O1 P2 Si2 (space group Cmc2₁) (under biaxial strain of -1% in the (001) plane) was studied in TPSS, where its hole conductivity effective mass (directional harmonic mean) equals 0.781 mₑ.
Within LDA, NaCl-type copper(I) chloride (remark: doubtful: it includes the strain energy of another functional's geometry) is found to have an energy relative to wurtzite of 154.3 meV atom⁻¹.
Within PET-OMat-S (machine-learned potential), Ni1 Pd1 Si4 (space group R3̄m) (remark: doubtful: it relaxed to a cell whose proportions differ from the given one's by over 8%; without LO-TO splitting) is found to have a highest-frequency Γ mode without LO–TO splitting of 336 cm⁻¹.
Within HSE06@PBE, a sheet of BiSbSe3 is found to have a calculated Eg of 1.15 eV.
Within r²SCAN, Ag1 In1 (space group P6̄m2) is found to have a volume per atom of 20.6 Å³ per atom.
Within PBE, C3 N8 Si3 (space group Pm) is found to have a calculated minimum direct band gap of 2.380 eV.
Sn4C3Ge (space group P-4m2) was studied in PET-OMat-S (machine-learned potential), where its volume per atom equals 19.3 Å³ per atom.
Within PBE, rocksalt cesium chloride (pressurized to 2 GPa) (remark: without LO-TO splitting) is found to have a highest-frequency Γ mode without LO–TO splitting of 119 cm⁻¹. Measurements on CsCl (Pm-3m) find a highest zone-centre phonon of 101 cm⁻¹ (film, far-infrared transmission).
Ga1 In1 S3 (space group R3c) (under biaxial strain of -1.5% in the (0001) plane) was studied in r²SCAN, where its strain energy equals 5.410 meV atom⁻¹ and its average in-plane normal stress (+ tensile, − compressive) equals -2.916 GPa.
C2 W1 (space group P6₂22) was studied in r²SCAN, where its mean density of states in a window of roughly ±0.2 eV centred on EF equals 0.307 states/eV per atom.
Mo1 S4 Ta1 (space group Cm) (under biaxial strain of +1.5% in the (100) plane) was studied in LDA, where its volume per atom equals 17.5 Å³ per atom.
C1 Hf3 N3 Zr1 (space group Pmm2) (under biaxial strain of -1% in the (001) plane) was studied in PET-MAD-S 1.6 (machine-learned potential), where its volume per atom equals 11.8 Å³ per atom.